First-principles data

- Cd4As2I3 [Pa-3], on the r2SCAN+rVV10 structure: G0W0 from r2SCAN, plus r2SCAN's shift by spin-orbit coupling calculated bandgap energy 2.31 eV
- CdI2-type TiCl2: rev-vdW-DF2 spin magnetic moment of Ti 0.00 μB
- FeNbSb half-Heusler: PBE0 lattice parameter along the a axis 5.880 Å; vs experiment: a = 5.95 Å (half-Heusler)
- hcp Er: LAK isotropic shear modulus 32.8 GPa, tensile modulus (isotropic) 79.6 GPa, isotropic Poisson ratio ν 0.215, elastic constant C11 91.7 GPa, elastic constant C12 33.5 GPa, elastic constant C13 16.2 GPa; vs experiment: shear modulus = 29.8 GPa (hcp), Young's modulus = 75 GPa, Poisson's ratio = 0.238 (derived from other measured elastic data), C11 = 84.1 GPa (single crystal), C12 = 30.5 GPa (hcp, single crystal, 298 K, adiabatic), C13 = 22.7 GPa (hcp, single crystal, 298 K, adiabatic)
- HoPO4 [I41/amd]: r2SCAN+D3 maximum Gamma-point phonon wavenumber with the LO-TO correction 1195 cm^-1
- thortveitite-type Mn2P2O7: RPBE static relative permittivity 18.6; vs experiment: static permittivity = 7.34 (ceramic, microwave frequency)
- 1T-ZrSe2 [P-3m1]: revTPSS formation energy -1.41 eV atom⁻¹
- CdP4 [P2_1/c], on the r2SCAN structure: GLLB-SC calculated bandgap energy 1.01 eV; vs experiment: band gap = 0.91 eV